ordered W0.5Mo0.5Se2 [Pmma] was studied in HSE06@PBE, where its calculated minimum direct energy gap equals 1.511 eV. In experiments on W0.5Mo0.5Se2 (alloy, P63/mmc), the smallest direct gap is 1.6 eV (80 K, reflectance).

CsPbFBr2 [P4/mmm] (-0.75% uniaxial strain along [110]) was studied in DFT-LDA, where its electron effective mass m* equals 0.20 m_e.

Within GGA-PBE, ZrSiC2 [P3m1] is found to have an atomic volume of 13.5 Å^3/atom.

Pb4S2SeTe [Cmmm] was studied in GGA-PBEsol, where its heat of formation equals -0.46 eV/atom.

Within DFT-LDA, Na2TaNbO6 [R3] is found to have an atomic volume of 12.4 Å^3/atom.

Within HSE06 hybrid DFT, Sn2HfTiO6 [P4/mmm] is found to have a calculated VBM–CBM gap of 2.18 eV.

Within PBE+D3(BJ), SbAsP2 [P1] (+6.75% shear strain between [010] and [100]) is found to have an E(ε) − E(0) of 21.69 meV per atom and a shearing stress of 4.751 GPa.

Within PBE+U, ZnO (-2% uniaxial strain along [1-100]) is found to have a harmonic mean of the directional hole effective masses of 0.622 m_e. As measured, unstrained ZnO (wurtzite, P63mc) has a hole mass of 0.59 m_e (single value).

SnO [Pmn21] was studied in HSE06 hybrid DFT, where its calculated minimum direct energy gap equals 2.809 eV. As measured, SnO (P4/nmm) has a smallest direct gap of 2.5 eV.

Within PET-OMAD-S+D3(BJ) (machine-learned potential), InGa7Se4S4 [Cm] (+2% uniaxial strain along [010], other dimensions held) is found to have an E(ε) − E(0) of 2.624 meV per atom and a uniaxial stress σ (positive in tension) of 1.853 GPa.

SnPbTe2 [R-3m] was studied in MACE-MPA-0 (machine-learned potential), where its heat of formation equals -0.37 eV/atom.

Within DFT-LDA, Th2FeN3 [Immm] is found to have a DOS within ~0.4 eV of E_F of 0.400 states/eV per atom.